Q: What does DFT-r2SCAN give for Ba2FeGe2O7 in P-42_1m?
A: The theoretical density is 4.92 g/cm3, the formation energy with respect to competing phases is 16 meV/atom and the E_coh per atom is 5.34 eV per atom.

Q: What does the study of adsorption in HSE06 (starting from r²SCAN's structures) give for the Ga4SnO8(20-1) surface in C2/m?
A: The ΔE_ads(OH) at the HSE06 level is 1.78 eV.

Q: What does G0W0@r²SCAN, before the exciton give for delta-LiAlO2?
A: The theoretical fundamental gap from G0W0 without electron–hole interaction is 9.74 eV.

Q: What does DFT-HSE06 give for Ga2AlN3 in Imm2?
A: The theoretical Eg^dir is 3.81 eV.
In experiments on Ga2AlN3 (alloy, P63mc), the band gap is 4.09 eV (film, photoluminescence peak).